First-principles data

According to r2SCAN, alpha-Ga2O3 (R-3c) (+4.5% uniaxial strain along [1-100]) has a unit-cell edge length a of 5.132 angstrom, a length of lattice vector c of 13.34 angstrom, a mass per unit volume of 6.345 g/cm³, an average nearest-neighbor distance ⟨d_NN⟩ of 1.916 angstrom, a shortest bond length from Ga to its first coordination sphere of 1.904 angstrom and a largest Ga–ligand distance in the first coordination shell of 2.163 angstrom. In the lab, unstrained Ga2O3 (R-3c) shows a = 4.982, c = 13.433 Å (powder). In the lab, unstrained Ga2O3 (α, R-3c) shows a density of 6.44 g/cm³ (X-ray density). At the PBEsol level, Nb2Co3Cu (R-3m) shows a unit-cell edge length a of 4.770 angstrom, a length of lattice vector c of 11.41 angstrom, a mass per unit volume of 9.444 g/cm³ and an average nearest-neighbor distance ⟨d_NN⟩ of 2.478 angstrom. At the r2SCAN level, pseudowollastonite-type SrSiO3 ((001) biaxial strain, ε = +1.2%) shows a unit-cell edge length a of 12.49 angstrom, a b-axis lattice constant of 7.238 angstrom, a length of lattice vector c of 10.81 angstrom, a mass per unit volume of 3.597 g/cm³, an average nearest-neighbor distance ⟨d_NN⟩ of 1.787 angstrom and a shortest bond length from Si to its first coordination sphere of 1.591 angstrom. As measured, SrSiO3 (C2/c) has a = 12.305, b = 7.129, c = 10.861 Å (single crystal, single-crystal diffraction, on the paper's own axes). As measured, unstrained SrSiO3 (monoclinic, C2/c) has a density of 3.65 g/cm³. According to r2SCAN+rVV10, SnTe (Pnma, #62) has a unit-cell edge length a of 12.24 angstrom, a b-axis lattice constant of 4.420 angstrom, a length of lattice vector c of 4.768 angstrom, a mass per unit volume of 6.344 g/cm³, an average nearest-neighbor distance ⟨d_NN⟩ of 2.947 angstrom and a shortest bond length from Te to its first coordination sphere of 2.947 angstrom. In experiments on SnTe (Fm-3m), the density is 6.5 g/cm³. According to r2SCAN, Al2BAs3 (I-4m2) (-1.5% biaxial strain in the (001) plane) has a unit-cell edge length a of 3.719 angstrom, a length of lattice vector c of 16.76 angstrom, a mass per unit volume of 4.146 g/cm³, an average nearest-neighbor distance ⟨d_NN⟩ of 2.290 angstrom, a shortest bond length from As to its first coordination sphere of 2.185 angstrom and a largest As–ligand distance in the first coordination shell of 2.411 angstrom. At the HSE06 level, gamma-Ni2SiO4 ((111) biaxial strain, ε = +3%) shows a unit-cell edge length a of 8.147 angstrom, a mass per unit volume of 5.155 g/cm³, an average nearest-neighbor distance ⟨d_NN⟩ of 1.783 angstrom, a shortest bond length from Si to its first coordination sphere of 1.663 angstrom, a largest Si–ligand distance in the first coordination shell of 1.670 angstrom and an ε_⊥ (normal to the (111) plane) of -2.354 %. Measurements on Ni2SiO4 (spinel, Fd-3m) find a = 8.02 Å (high-pressure phase). Measurements on unstrained Ni2SiO4 (spinel, Fd-3m) find a density of 5.346 g/cm³ (from X-ray cell). According to r2SCAN, ordered InP0.125As0.875 (R3m, #160) has a unit-cell edge length a of 4.302 angstrom, a length of lattice vector c of 84.28 angstrom, a mass per unit volume of 5.436 g/cm³ and an average nearest-neighbor distance ⟨d_NN⟩ of 2.627 angstrom. At the PBEsol level, rutile HfO2 shows a unit-cell edge length a of 4.811 angstrom, a length of lattice vector c of 3.198 angstrom, a mass per unit volume of 9.444 g/cm³, an average nearest-neighbor distance ⟨d_NN⟩ of 2.076 angstrom and an average distance from Hf to its 6 nearest neighbors of 2.077 angstrom. In experiments on HfO2 (phase not stated), the density is 10.01 g/cm³. At the r2SCAN level, Ba2PI (P-3m1) shows a unit-cell edge length a of 4.649 angstrom, a length of lattice vector c of 8.651 angstrom, a mass per unit volume of 4.435 g/cm³ and an average nearest-neighbor distance ⟨d_NN⟩ of 3.325 angstrom. In the lab, Ba2PI (anti-α-NaFeO2 type, R-3m) shows a density of 4.48 g/cm³. According to r2SCAN, ordered AlAs0.4P0.6 (R3m, #160) has a unit-cell edge length a of 3.930 angstrom, a length of lattice vector c of 48.13 angstrom, a mass per unit volume of 2.923 g/cm³, an average nearest-neighbor distance ⟨d_NN⟩ of 2.392 angstrom, a shortest bond length from Al to its first coordination sphere of 2.373 angstrom and a largest Al–ligand distance in the first coordination shell of 2.454 angstrom. At the r2SCAN level, GaSc2YN (P4/mmm, #123) shows a unit-cell edge length a of 4.410 angstrom, a length of lattice vector c of 4.691 angstrom, a mass per unit volume of 4.778 g/cm³ and an average nearest-neighbor distance ⟨d_NN⟩ of 2.416 angstrom. At the r2SCAN level, Ge2BiSbSe5 (Cm, #8) shows a unit-cell edge length a of 12.86 angstrom, a b-axis lattice constant of 5.750 angstrom, a length of lattice vector c of 9.092 angstrom, a mass per unit volume of 5.828 g/cm³, an average nearest-neighbor distance ⟨d_NN⟩ of 2.612 angstrom and a cell angle beta (conventional cell) of 132.4 degrees. At the r2SCAN level, SiN2 (Pa-3) (+1% uniaxial strain along [111]) shows a unit-cell edge length a of 4.453 angstrom, a mass per unit volume of 4.221 g/cm³, an average nearest-neighbor distance ⟨d_NN⟩ of 1.615 angstrom, a shortest bond length from N to its first coordination sphere of 1.474 angstrom, a largest N–ligand distance in the first coordination shell of 1.478 angstrom and a mean ε_trans of -0.075 %. Measurements on unstrained SiN2 (Pa-3) find a = 4.437 Å. At the r2SCAN+D3(BJ) level, ordered GaTe0.25Se0.25S0.5 (Cm, #8) ((100) biaxial strain, ε = +2%) shows a unit-cell edge length a of 16.24 angstrom, a b-axis lattice constant of 3.843 angstrom, a length of lattice vector c of 6.607 angstrom, a mass per unit volume of 4.450 g/cm³, an average nearest-neighbor distance ⟨d_NN⟩ of 2.415 angstrom and a shortest bond length from Te to its first coordination sphere of 2.623 angstrom. According to r2SCAN, ordered Sc0.5In0.5N (P-4m2, #115) (uniaxially strained by -1.5% along [001]) has a unit-cell edge length a of 3.536 angstrom, a length of lattice vector c of 4.807 angstrom, a mass per unit volume of 5.188 g/cm³, an average nearest-neighbor distance ⟨d_NN⟩ of 2.121 angstrom, a shortest bond length from N to its first coordination sphere of 2.104 angstrom and a largest N–ligand distance in the first coordination shell of 2.172 angstrom. According to r2SCAN, CuMoTi (P4/nmm, #129) has a unit-cell edge length a of 3.136 angstrom, a length of lattice vector c of 8.829 angstrom, a mass per unit volume of 7.931 g/cm³, an average nearest-neighbor distance ⟨d_NN⟩ of 2.623 angstrom, a shortest bond length from Ti to its first coordination sphere of 2.631 angstrom and a largest Ti–ligand distance in the first coordination shell of 2.739 angstrom.